Simulation summary

Formula; Symmetry; Case; Functional; Remark; Average volume per atom [A^3/atom]; observed
Sn2AgSb; R-3m, #166; -; MACE-MPA-0 (machine-learned potential); -; 26.8; -
NbTaN2; Pmm2, #25; Pmm2-type order, 25% pairs of dissimilar atoms; SevenNet-0 (machine-learned potential); -; 11.7; -
FePrSi; P4/nmm, #129; -; DFT-PBEsol; -; 17.0; -
PbTi2N; R-3m, #166; -; DFT-PBEsol; -; 15.0; -
Ca7In3O2; Cmmm; at 1 GPa; MACE-MPA-0 (machine-learned potential); -; 23.8; -
PtSn4; Ccce; -0.5% uniaxial strain along [100]; DFT-HSE06; -; 23.6; unstrained PtSn4 (Ccce): volume 23.39 Å³/atom (diffraction)
NdZnIn3; I4mm; -; PET-OMat-S (machine-learned potential); -; 25.1; -
In3ZnCo4; P4/mmm, #123; -; PET-OMat-S (machine-learned potential); -; 14.4; -
ZnPb3S3Se; R3m; -; DFT-PBEsol; -; 23.6; -
Ag3TeSe4; C2/m, #12; -; PET-OMAD-S (machine-learned potential); -; 21.5; -
PdK2Te2; Cmc21, #36; -; DFT-r2SCAN; -; 33.8; -
Sn2Ge3C; P3m1; -; DFT-PBEsol; -; 22.3; -
SrCu2SiS4; P-42c; at 4.5 GPa; PET-OMat-S (machine-learned potential); -; 20.2; -
SrCu2S2; P-3m1; -; PET-OMAD-S (machine-learned potential); -; 17.8; -
AlBa; P-1, #2; -; DFT-HSE06; -; 36.0; -
HfZrCSi; R3m; -; SevenNet-l3i5 (machine-learned potential); -; 16.0; -
Al2Co3Nb; P4/mmm, #123; -; MACE-MPA-0 (machine-learned potential); -; 12.6; -
SnInTa4C2; P-6m2, #187; -; HSEsol; -; 15.2; -
Nb6V; R-3; -; DFT-PBEsol; -; 16.9; -
In2B2N3As; P3m1; -; r²SCAN+rVV10; -; 13.3; -
Al2Ga2Sc3N7; R3m, #160; +2.4% strain applied along the [11-20] axis; PET-OMat-S+D3(BJ) (machine-learned potential); -; 10.0; -
FeGaV6; Pm-3, #200; -; MACE-MPA-0 (machine-learned potential); -; 12.9; -
Ag7Zn; Fm-3m, #225; -; GFN1-xTB (tight binding); -; 18.8; -
MgTaPt6; P4/mmm; -; EAM (force field); -; 15.8; -
C4H5N3O2; P1; at 4 GPa; PET-OMat-S+D3(BJ) (machine-learned potential); doubtful: it relaxed to a cell whose proportions differ from the given one's by over 8%; 7.9; C4H5N3O2 (P1) at ambient pressure: volume 9.69 Å³/atom (105 K, diffraction)
B4N2PAs; P3m1, #156; -; MS-PBEl; -; 9.4; -
Rb3SbSeTe3; R3m; -; PET-OMat-S (machine-learned potential); -; 43.6; -
Fe3PdPt2; P3m1, #156; -; DFT-HSE06; -; 14.1; -
ZrY2P3; P-3m1, #164; -; MACE-MPA-0 (machine-learned potential); -; 21.1; -
SnSrBaO4; Cmc21, #36; -; GAM; -; 16.5; -
Sn4AuNi2; R-3m, #166; -; optPBE-vdW; -; 20.8; -
Sr2CuF6; Cmce; -1% uniaxial strain along [100]; DFT-r2SCAN; -; 14.9; unstrained Sr2CuF6 (Cmce): volume 14.88 Å³/atom (diffraction)